DFT results

Within GW (G0W0 from r²SCAN), MgTeO3 in R-3 (start: r²SCAN) is found to have a calculated band gap of 5.7 eV. When PbCl2 (orthorhombic, Pnma) is measured, the band gap is 4.88 eV (298 K). Within DD-RSH-CAM with spin-orbit coupling, PbCl2 in P-62m is found to have a calculated band gap of 3.9 eV. Within r²SCAN+rVV10, Tl2AgSbTe4 in I-42m is found to have a calculated band gap of 0.0 eV. RhSCl in P3m1 was studied in r²SCAN+rVV10, where its calculated band gap equals 1.5 eV. Experimentally, MgMoO4 (C2/m) has a band gap of 4.97 eV (single crystal, optical absorption edge). MgMoO4 in Cmcm was studied in HSE06 hybrid DFT, where its calculated band gap equals 5.4 eV. In the lab, SbTeI (phase not stated) shows an optical gap of 1.28 eV (in the basal plane, light polarised E perpendicular to c). SbTeI in C2/m was studied in r²SCANh, where its calculated band gap equals 1.4 eV. Within r2SCAN meta-GGA, Ba2Sn6Te9 in P-31m is found to have a calculated band gap of 0.0 eV. Experimentally, ZrS2 (P-3m1) has a band gap of 1.7 eV (1T). 1T-ZrS2 in P-3m1 was studied in optB86b-vdW, where its calculated band gap equals 0.8 eV. Li5Ni3Cu12 in R3m was studied in r2SCAN meta-GGA, where its calculated band gap equals 0.0 eV. BiAs2Te3I3 in C2/m was studied in G0W0 with spin-orbit coupling, where its calculated band gap equals 1.1 eV. Within r²SCAN+U, LiCrO2 in P6_3mc is found to have a calculated band gap of 3.2 eV. Within r²SCAN+rVV10, Mn2PdO4 in P21/c is found to have a calculated band gap of 1.0 eV. Within r²SCAN+D4, BP4S3Br3 in P21/m is found to have a calculated band gap of 2.8 eV. Ta14Os2PdSe2 in I4/mmm (spin-restricted) was studied in r²SCAN+rVV10, where its calculated band gap equals 0.0 eV. Within DD-r²SCANH with spin-orbit coupling, La2GaAlO6 in P2_1/c is found to have a calculated band gap of 6.4 eV. low kalsilite (KAlSiO4) was studied in an optimally tuned hybrid, where its calculated band gap equals 8.6 eV. Within HSE06 hybrid DFT, GePH in P2_13 is found to have a calculated band gap of 2.9 eV. Within HSE06 hybrid DFT, Ba2LaTaO6 in Fm-3m is found to have a calculated band gap of 5.0 eV. K2SeS2 in Cmc2_1 was studied in r2SCAN meta-GGA, where its calculated band gap equals 1.3 eV. CsInBr4 in I4_1/a was studied in HSE06 hybrid DFT, where its calculated band gap equals 4.2 eV. K3Nb3O6(BO3)2 in P31m was studied in r²SCANh, where its calculated band gap equals 3.8 eV. Within HSE06 hybrid DFT, TlIn3S5 in C2/m is found to have a calculated band gap of 2.5 eV. Tl3Al2F9 in P-3m1 was studied in r2SCAN meta-GGA, where its calculated band gap equals 4.2 eV. Si3O4F4 in I-42d was studied in DD-r²SCANH, where its calculated band gap equals 14.4 eV.